Calculated properties

Crystal & Space group & lab value & Functional & Enthalpy of formation [eV/atom] \\
\hline
KHgAs & P6$_{3}$/mmc, hexagonal & - & r²SCAN+rVV10 & -0.45 \\
GeSi2O6 & C2/c & - & r²SCAN+rVV10 & -2.61 \\
PdRhTe$_{2}$ & P$\bar{3}$m1, trigonal & - & r²SCAN+rVV10 & -0.37 \\
BaRhSb & P213 & - & r2SCAN & -0.91 \\
LiGeBO$_{4}$ & I$\bar{4}$, tetragonal & - & r2SCAN & -2.26 \\
bismuth telluroiodide (BiTeI) & P3m1, trigonal & formation enthalpy = -82.58 kJ/mol, or -0.2853 eV/atom (298 K, EMF data of Aliev and Babanly 2008) & r²SCAN+D4 & -0.42 \\
Mg$_{19}$GeSe$_{6}$S$_{14}$ & I4/m, tetragonal & - & r²SCAN+rVV10 & -1.54 \\
IrGe & Pnma, orthorhombic & formation enthalpy = -66.2 kJ/mol, or -0.343 eV per atom (by direct synthesis calorimetry) & PBEsol & -0.33 \\
RaHf8C2N8 & P2/m & - & r2SCAN & -1.68 \\
Sr$_{4}$Co$_{3}$IO$_{12}$ & R$\bar{3}$, rhombohedral & - & r²SCAN+U & -1.93 \\
MgBe$_{6}$N$_{4}$ & P$\bar{3}$m1, trigonal & - & r2SCAN & -0.85 \\
Ca$_{4}$SnO$_{2}$ & Pnma, orthorhombic & - & r2SCAN & -1.92 \\
NaBaB$_{3}$O$_{6}$ & C222$_{1}$, orthorhombic & - & r2SCAN & -2.68 \\
ZnF2 & P21/m & ZnF2 (P42/mnm): formation enthalpy = -764.4 kJ/mol (298 K, fluorine bomb calorimetry) & HSE06 & -2.43 \\
AgBiS & Pnma, orthorhombic & - & r2SCAN & -0.10 \\
Pd13Te3 & Fd-3m & - & r2SCAN & -0.22 \\
UGe7V8O32 & Fmm2 & - & r²SCAN+U & -2.29 \\
ScHf$_{3}$C$_{4}$ & P2$_{1}$/m, monoclinic & - & r2SCAN & -0.95 \\
KCa$_{2}$La$_{2}$Fe$_{2}$TiSbO$_{12}$ & P2$_{1}$, monoclinic & - & r2SCAN & -2.67 \\
CsRbSn$_{2}$I$_{6}$ & Pmn2$_{1}$, orthorhombic & - & r²SCAN+rVV10 & -1.03 \\
zinc-blende aluminum phosphide & - & formation enthalpy = -164.4 kJ/mol (zincblende, 298.15 K) & r2SCAN & -0.75 \\
SrRh2O4 & Pnma & - & r2SCAN & -1.60 \\
Hf$_{3}$TaFe$_{4}$Sn$_{4}$ & P$\bar{4}$3m, cubic & - & r2SCAN & -0.10 \\
Ir$_{3}$Be$_{2}$Al & P$\bar{3}$m1, trigonal & - & r2SCAN & -0.73 \\
InGaSeS & R3m, rhombohedral & - & r²SCAN+rVV10 & -0.67 \\
strontium nickelate (SrNiO$_{3}$) & P6$_{3}$/mmc, hexagonal & - & r²SCAN+U & -1.78 \\
Ag$_{2}$Al & P4/nmm, tetragonal & - & r2SCAN & 0.01 \\
Cs$_{2}$Rb$_{2}$PdTe$_{2}$Cl$_{2}$ & Cmmm, orthorhombic & - & r²SCAN+rVV10 & -1.53 \\
Mo$_{5}$As$_{4}$ & I4/m, tetragonal & - & r2SCAN & -0.32 \\
Hf$_{3}$Ta$_{2}$C$_{5}$ & R$\bar{3}$m, rhombohedral & - & r2SCAN & -0.97 \\
Pd5Ga2Ge & Pbam & - & r2SCAN & -0.56 \\
Co$_{2}$WAl & Fm$\bar{3}$m, cubic & - & r2SCAN & -0.19 \\